{"compound": "F5 Li1 Mg2", "space_group": "P2_1/m, monoclinic", "method": "r2SCAN", "volumetric mass density [g/cm³]": 2.80, "ΔE vs. competing phases [meV/atom]": 39, "cohesive energy of the solid [eV per atom]": 4.80}
{"compound": "Ge1 Te3 Zr1", "space_group": "R-3, rhombohedral", "method": "r2SCAN+rVV10", "V/N [Å³/atom]": 30.7}
{"compound": "Cu1 S2 Sc1", "space_group": "P3m1, trigonal", "method": "r2SCAN", "V/N [Å³/atom]": 18.1, "experimental value": "volume 18.40 Å³/atom (diffraction)"}
{"compound": "La1 Mg2 Ni1", "space_group": "Cmcm, orthorhombic", "method": "r2SCAN", "E_form [eV per atom]": -0.21}
{"compound": "TlSe-type TlInS2", "method": "HSE06", "computed minimum direct band gap [eV]": 1.40, "experimental value": "TlInS2 (monoclinic layered, C2/c): smallest direct gap 2.28 eV (300 K, optical measurements)"}
{"compound": "Er2 I1 Ni2", "space_group": "P6_3/mmc, hexagonal", "method": "r2SCAN", "Wulff-shape surface energy Σγ_hkl A_hkl/ΣA_hkl [J m-2]": 0.64, "fraction of the Wulff shape covered by the predominant {hkl} family [%]": 58, "flatness of the Wulff construction": 3.01, "elongation of the Wulff shape": 1, "Wulff crystal sphericity": 0.77, "formation energy of a 5 nm nanoparticle [eV per atom]": -0.603}
{"compound": "Cu4 Gd1 Y1", "space_group": "Imm2, orthorhombic", "system": "hydrogen interstitial", "method": "r2SCAN", "interstitial hydrogen binding energy [eV]": 0.20, "effective volume of one added hydrogen atom [Å³]": 1.8, "net cell magnetic moment change ΔM for one added H atom [μB]": 0.05}
{"compound": "O8 P2 Zn3", "space_group": "P-1, triclinic", "method": "r2SCAN+rVV10", "computed minimum direct band gap [eV]": 4.17}